O$_6$Si$_2$Ti (C2); HSEsol; calculated bandgap: 6.01 eV
MgFe2B2 (I4/mmm); r2SCAN meta-GGA (remark: not the ground state; doubtful); frequency of the lowest Γ-point optical mode (negative values denote imaginary frequencies): 238.7 cm-1
Br$_6$K$_2$Pb (I4/m); DFT (PBEsol); elastic-constant Debye temperature T$_D$: 107.0 K
Ag$_4$AuSb$_2$Sn (P$\bar{4}$m2); HSEsol; N(E) within ~0.2 eV of E$_F$: 0.248 states/eV per atom
Au$_2$ScSi$_2$Y (P3m1), 8 GPa; WC; N(E) within ~0.2 eV of E$_F$: 0.395 states/eV per atom
InGa2B2Bi5 (R3m), +3.6% biaxial strain in the (0001) plane, other dimensions held; r2SCAN meta-GGA (remark: doubtful); ΔE vs. the undeformed cell: 22.47 meV/atom
Co$_3$Ni (P$\bar{6}$m2), +1% biaxial strain parallel to (0001), zero out-of-plane strain; WC; magnetic moment: 1.39 μB/atom
CHf$_2$Mn$_2$Si$_2$ (I4/mmm), opposite spins on successive (001) layers; r²SCAN+SOC; N(E) within ~0.4 eV of E$_F$: 0.490 states/eV per atom; largest atomic spin magnetic moment: 1.170 μB; maximum absolute local orbital moment: 0.015 μB
TaPbSe2 (P63/mmc); r2SCAN meta-GGA; N(E) within ~0.2 eV of E$_F$: 0.424 states/eV per atom; G$_{VRH}$: 24.78 GPa; isotropic Young's modulus in the Voigt–Reuss–Hill (VRH) scheme: 65.95 GPa; elastic modulus C$_{11}$: 136.6 GPa; elastic modulus C$_{12}$: 46.03 GPa; elastic modulus C$_{13}$: 17.00 GPa
ZrTeSe (P1), P1 order with 58% unlike pairs; HSE06 hybrid DFT; calculated bandgap: 0.00 eV
AlGa$_2$N$_4$Y (I$\bar{4}$); r2SCAN meta-GGA; volume per atom: 12.6 Å^3/atom
H$_6$LiMnTl$_2$ (P$\bar{3}$m1); PBEsol+SOC; calculated bandgap: 0.00 eV
CdTe$_3$Zn$_2$ (Cmc2$_1$); DFT-LDA; calculated bandgap: 0.75 eV
AsCHf$_2$ (P6$_3$/mmc), -1% isotropic strain within the (0001) plane; r2SCAN meta-GGA; volume per atom: 15.6 Å^3/atom
SnGeSTe (Pm); HSE06 hybrid DFT; calculated lowest direct bandgap: 1.069 eV; directional harmonic mean hole mass ⟨1/m$_h$*⟩⁻¹: 0.254 mₑ
CoNiTa$_4$ (Cmme); PET-OMat-S (machine-learned potential); ΔE$_f$: -0.24 eV per atom
ScTe$_4$ (P4/mcc); MACE-MPA-0 (machine-learned potential); frequency of the lowest Γ-point optical mode (negative values denote imaginary frequencies): 47.93 cm-1
Ag$_3$NbPdPt (C2/m); r2SCAN meta-GGA; N(E) within ~0.4 eV of E$_F$: 0.639 states/eV per atom; energy difference ΔE with respect to the Pm ordered configuration: 10.52 meV/atom
anatase (titanium(IV) oxide), under uniaxial strain of -0.5% in the [100] direction; MS0; volume per atom: 11.5 Å^3/atom [lab value: unstrained TiO2 (I41/amd): volume = 11.35 Å³/atom (298 K, diffraction)]
Fe$_{15}$Pt (Pm$\bar{3}$m), under uniaxial strain of -0.5% in the [001] direction; MACE-MPA-0 (machine-learned potential); volume per atom: 12.2 Å^3/atom
indium monoantimonide (InSb) (Cmcm), +1% biaxial strain parallel to (010), zero out-of-plane strain; DFT-LDA; N(E) within ~0.4 eV of E$_F$: 0.424 states/eV per atom
disilicon hexabromide (SiBr$_3$) (R$\bar{3}$), keeping the SiI$_3$ lattice; mTASK; calculated lowest direct bandgap: 6.317 eV
CuInIrTi (F$\bar{4}$3m); r2SCAN meta-GGA; bulk modulus B$_0$: 177 GPa
MnFeCo3Ni3 (Cccm), -1% biaxial strain in the (001) plane; r2SCAN meta-GGA; a-axis lattice constant: 6.822 Å; b-axis lattice constant: 7.152 Å; length of lattice vector c: 7.289 Å; D$_{calc}$: 8.661 g/cm³; mean nearest-neighbour (NN) spacing: 2.456 Å; minimum first-shell coordination distance d$_{min}$ of Fe: 2.471 Å
Bi$_4$S$_7$Sn (P$\bar{3}$m1); vdW-DF-cx; directional harmonic mean hole mass ⟨1/m$_h$*⟩⁻¹: 0.229 mₑ
K2HgSiSe4 (I-42m), on the lattice of K2HgGeSe4; r2SCAN meta-GGA (remark: doubtful); electron effective mass: 0.36 mₑ
carbon diselenide (CSe$_2$) (Pa$\bar{3}$), 2 GPa; HSE06 hybrid DFT; electron effective mass: 1.33 mₑ
AsGa$_6$Sb$_5$ (Pmm2); DFT (PBEsol); G$_{VRH}$: 30.82 GPa; isotropic Young's modulus in the Voigt–Reuss–Hill (VRH) scheme: 77.46 GPa; Poisson's ratio (Voigt–Reuss–Hill average): 0.257; estimated Vickers hardness (empirical correlation): 4.653 GPa; longitudinal wave velocity of the polycrystalline aggregate: 4.125 km s⁻¹; v$_t$ (polycrystal): 2.360 km s⁻¹
Hf2TaSnS8 (P3m1); rVV10; N(E) within ~0.4 eV of E$_F$: 0.234 states/eV per atom; G$_{VRH}$: 25.07 GPa; isotropic Young's modulus in the Voigt–Reuss–Hill (VRH) scheme: 62.41 GPa; elastic modulus C$_{11}$: 135.4 GPa; elastic modulus C$_{12}$: 31.56 GPa; elastic modulus C$_{13}$: 12.65 GPa
Cd$_2$Hg$_2$S$_7$SeZn$_4$ (Pm); DFT (PBEsol); electron effective mass: 0.09 mₑ
Ta5Nb3 (P4/mmm); DFT (PBEsol); ΔE$_f$: 0.00 eV per atom
Cr$_4$GaNiS$_8$ (F$\bar{4}$3m); MACE-MPA-0 (machine-learned potential); bulk modulus B$_0$: 71 GPa